DFT results

DFT-PBEsol gives CuInW2O8 [C2/c, #15] (+1.2% biaxial strain in the (100) plane) (remark: doubtful) a mean electron mass of 1.57 m_e.

PET-OMat-S (machine-learned potential) gives a sheet of MoSTe (+1% biaxial strain in its plane) an energy relative to the unstrained cell of 2.691 meV/atom and a mean in-plane stress, positive in tension of 1.290 N/m.

GW (G0W0@PBE) predicts that ordered AlP0.75As0.25 [Amm2, #38] (on the lattice of Ga4P3As) has a calculated band gap of 2.09 eV.

LAK predicts that Mo2PtCo [P3m1] (remark: doubtful: it includes the strain energy of another functional's geometry) has an energy of formation of 0.16 eV/atom.

DFT-PBEsol gives ThVB4 [Cmmm, #65] an elastic Debye temperature of 711.4 K.

Experimentally, unstrained Cs2PdF6 (Fm-3m) has a volume of 20.25 Å³/atom (diffraction). DFT-r2SCAN predicts that Cs2PdF6 [Fm-3m, #225] (+2% uniaxial strain along [111]) has a volume of 20.3 Å³/atom.

In experiments on unstrained LaPd2Ge2 (CeAl2Ga2 type, I4/mmm), a = 4.338, c = 10.063 Å. DFT-r2SCAN predicts that LaPd2Ge2 [I4/mmm, #139] (+1% uniaxial strain along [100]) has a lattice constant c of 10.08 Å, a density of 8.444 g/cm³, a mean distance to the nearest neighbour of 2.684 Å, a shortest distance from La to its first shell of neighbours of 3.331 Å, a longest distance from La to its first shell of neighbours of 3.361 Å and a mean transverse strain of -0.291 %.

MACE-MPA-0 (machine-learned potential) predicts that SnGeSi4 [P3m1, #156] has an energy of formation of 0.09 eV/atom.

DFT-PBEsol gives GeC2O6 [C2] (remark: doubtful: it includes the strain energy of another functional's geometry) an energy of formation of -1.21 eV/atom.

rev-vdW-DF2 gives LaCoO2S [Pmm2, #25] a net moment of 0.05 μB/atom.

LAK gives Hf3Cu4Ge2 [P-62m] a density of states within about 0.2 eV of the Fermi level of 0.296 states/eV per atom.

DFT-HSE06 predicts that Nb2TiVS8 [Cm, #8] has a largest spin moment on one atom of 1.549 μB.

PBE+D3(BJ) gives CuSiO3 [Pmn2_1, #31] (at 1.5 GPa) a lattice constant a of 2.841 Å, a lattice constant b of 4.319 Å, a lattice constant c of 9.520 Å, a density of 3.971 g/cm³, a mean distance to the nearest neighbour of 1.664 Å and a shortest distance from Cu to its first shell of neighbours of 1.802 Å.

HSE06@PBE gives In2GaAlS5O [Cm, #8] (-2.4% uniaxial strain along [010]) a calculated smallest direct gap of 1.341 eV.

MACE-MPA-0 (machine-learned potential) predicts that MnSe [P63/mmc] (+1.5% biaxial strain in the (10-10) plane) (remark: without LO-TO splitting) has a top optical phonon of 176 cm-1.

DFT-r2SCAN predicts that Ta2WMoSe8 [P3m1, #156] has a density of states within about 0.4 eV of the Fermi level of 0.335 states/eV per atom.